Calculated properties

orthorhombic MgSiN$_2$ (Pna2$_1$, no. 33) was studied in GW (G0W0 from r²SCAN), where its calculated band gap equals 6.3 eV. Experimentally, MgSiN2 (Pna21) has a band gap of 5.6 eV (wurtzite-type superstructure, orthorhombic, powder, X-ray absorption and emission spectroscopy).
Within hybrid DFT (HSE06), monoclinic ordered Sr$_2$NBr$_{0.5}$Cl$_{0.5}$ (P2/m, no. 10) is found to have a calculated E$_g$^dir of 2.90 eV and a calculated band gap in the presence of spin-orbit coupling of 2.89 eV.
Within DFT (r2SCAN), orthorhombic CaAgZn$_5$ (Pnma, no. 62) is found to have a Ca-3d N(E$_F$) per eV per Ca atom of 0.35, an Ag-4d N(E$_F$) per eV per Ag atom of 0.029 and a Zn-3d N(E$_F$) per eV per Zn atom of 0.004.
Within r²SCAN+U+rVV10, MgCoCl4 (P2/m) is found to have an effective hole mass for density of states calculations of 3.4 m0, an effective density of states in the valence band at 300 K of 1.6e+20 cm⁻³ and a valence-band separation E$_{v1}$ − E$_{v2}$ within the VBM spin channel of 0.10 eV.